MACE-MPA-0+D3(BJ) (machine-learned potential) gives hexagonal holmium sesquioxide (remark: not the ground state) a volume of 13.1 Å³ per atom. As measured, Ho2O3 (Ia-3) has a volume of 14.80 Å³/atom (diffraction).
r2SCAN predicts that the (10-10) PdPt<sub>2</sub>Zn<sub>3</sub>Zr<sub>3</sub> surface (space group P-62m, No. 189) (film thickness 18.6 Å) has a surface energy of 2.08 J/m².
BLYP+D3(BJ) gives Te incorporated on the Se sublattice (site 1 of 3) in a sheet of gallium monoselenide (GaSe) (1 of 18 replaced) (remark: doubtful) an ionization potential of 5.22 eV.
r²SCAN+rVV10 predicts that Mg substituting for Bi (site 2 of 2) in Bi4V2O11 (space group P-1) (1 in 8) has a net spin moment of the cell of 1 μB and a largest spin moment on one atom of 0.140 μB.
MS0 predicts that Sn substituting for Ir in Sr4IrO6 (space group R-3c) (1 in 4) has a net spin moment of the cell of 3 μB and a largest spin moment on one atom of 0.696 μB.
PBEsol predicts that Pb incorporated on the Mo sublattice in B2 MoW (space group Pm-3m, No. 221) (dopant: Pb, 6.25%) has a density of states within about 0.4 eV of the Fermi level of 0.514 states/eV per atom.
HSE06 predicts that a (11-20) thin film of Al<sub>2</sub>H<sub>2</sub>Sr (around 14 Å in thickness) has a work function of 3.81 eV.
PBEsol+DMFT predicts that the (311) Co<sub>3</sub>Rh surface (space group Pm-3m, No. 221) (film thickness 4.3 Å) has a largest lasting moment of a d shell in the paramagnet of 1.376 μB, a largest instantaneous moment of a d shell of 1.820 μB and a mass enhancement of the quasiparticles of 2.918.
HSE06 predicts that Sn incorporated on the In sublattice in InPd<sub>2</sub>S<sub>3</sub> (space group P-3m1, No. 164) (1 of 6 replaced) (remark: doubtful: the cells may differ in a second way, such as a distortion that only some of them made, so their differences needn't come from the stated change) has a substitution energy of 0.08 eV.
N12 predicts that the (101) GeSiTi<sub>4</sub> surface (space group P4/mcc, No. 124) (film thickness 9.6 Å) (remark: doubtful: it includes the strain energy of another functional's geometry) has a surface energy of 2.33 J/m².
r2SCAN predicts that CoCuMgO<sub>3</sub> (space group Pmn2<sub>1</sub>, No. 31) (remark: doubtful) has a net magnetic moment of 0.66 μB per atom.
MACE-MPA-0+D3(BJ) (machine-learned potential) predicts that BaO<sub>6</sub>PbTi<sub>2</sub> (space group Pmm2, No. 25) has a volume of 12.9 Å³ per atom.
MS0 predicts that a neutral O vacancy defect (next to 1 Ge and 2 Hf) in GeHf<sub>2</sub>O<sub>8</sub>Ti (space group P2/m, No. 10) (simulation box of 24 atoms) has a computed widest gap near the Fermi level of 1.597 eV and a computed gap between filled and empty levels of 1.597 eV.
MS-PBEl predicts that a neutral Te vacancy defect (site 5 of 6) in HfPtTe<sub>6</sub>Zr (space group P3m1, No. 156) (simulation box of 36 atoms) has a density of states within about 0.4 eV of the Fermi level of 0.318 states/eV per atom.
r2SCAN predicts that Ge incorporated on the In sublattice (site 1 of 4) in AsIn<sub>8</sub>P<sub>7</sub> (space group Pmmm, No. 47) (1 of 16 replaced) has a density of states within about 0.4 eV of the Fermi level of 0.438 states/eV per atom.
HSE06+D3 gives a sheet of In2S3 (space group Cm) (2 layers) (remark: doubtful) an ionization potential of 6.96 eV.
BEEF-vdW gives Fe incorporated on the Ni sublattice in γ-dinickel orthosilicate (1 of 8 replaced) (remark: doubtful: it includes the strain energy of another functional's geometry) a substitution energy of -0.52 eV.
r2SCAN predicts that neutral interstitial He in GeIn<sub>2</sub>O<sub>6</sub>Zn (space group R3, No. 146) (simulation box of 40 atoms) has a largest shift of a host atom of 0.171 Å.
PBEsol predicts that a (11-20) film of NiSn (about 14 Å thick, with Al for the outermost Sn) has a mean distance to the nearest neighbour of 2.472 Å, a height between the outermost atoms of 11.63 Å and a distance from a replaced site to the nearest atom of the rest of the film of 2.368 Å.
r2SCAN predicts that the (10-10) Co<sub>2</sub>Pd surface (space group P-62m, No. 189) (film thickness 11.7 Å) has a net magnetic moment of 1.43 μB per atom.
PBEsol predicts that the (100) Rb<sub>2</sub>Se<sub>4</sub>Sn<sub>2</sub>Sr surface (space group C2/m, No. 12) (film thickness 7.9 Å) has a computed smallest direct gap of 1.471 eV.
PET-OMat-S (machine-learned potential) predicts that YAgSe2 (space group P-421m) has a shear modulus (Hill average) of 25.29 GPa, a Young's modulus (Hill average) of 65.08 GPa, an elastic constant C11 of 81.81 GPa, an elastic constant C12 of 38.85 GPa, an elastic constant C13 of 37.51 GPa and an elastic constant C33 of 68.05 GPa.
MACE-MPA-0 (machine-learned potential) predicts that the (010) surface of NbVO5 (space group P21/m) (7.4 Å film) has a surface energy of 0.50 J/m².
r2SCAN gives the (010) IrTi<sub>3</sub> surface (space group Immm, No. 71) (film thickness 4.4 Å) a work function of 4.31 eV.